First-principles data

TPSS gives Sn2GeSi (Pmm2) a density of states within about 0.2 eV of the Fermi level of 0.053 states/eV per atom.
rSCAN predicts that Al3AsSb2 (I-4m2) has a volume of 27 Å³ per atom.
DFT-PBE gives HfTiO2S2 (Cmmm) (under 4 GPa pressure) a volume of 15 Å³ per atom.
DFT-r2SCAN predicts that CdHg2SeTe2 (P3m1) has an elastic constant C44 of 11.59 GPa, a Poisson's ratio (Hill average) of 0.358, a longitudinal speed of sound in a polycrystal of 2.934 km/s, a transverse speed of sound in a polycrystal of 1.380 km/s and an elastic Debye temperature of 143.5 K.
AM05 predicts that Sn4As (I4/mmm) has a density of states within about 0.2 eV of the Fermi level of 0.544 states/eV per atom.
LAK predicts that RuFe (R-3m) (remark: not the ground state; doubtful: it includes the strain energy of another functional's geometry) has a formation energy of 0.2 eV per atom.
DFT-PBEsol predicts that KSb2 (Fd-3m) (lattice fixed to that of KBi2) has a calculated band gap of 0.0 eV.
DFT-HSE06 predicts that Bi2Te2S (R-3m) (+3.6% biaxial strain in the (0001) plane) (remark: doubtful: the step to a band edge, which was taken from another method's bands, may not hold here) has a calculated band gap of 0.0 eV. Experimentally, unstrained Bi2Te2S (R-3m) has a band gap of 0.22 eV (polycrystal, from the Seebeck coefficient against temperature).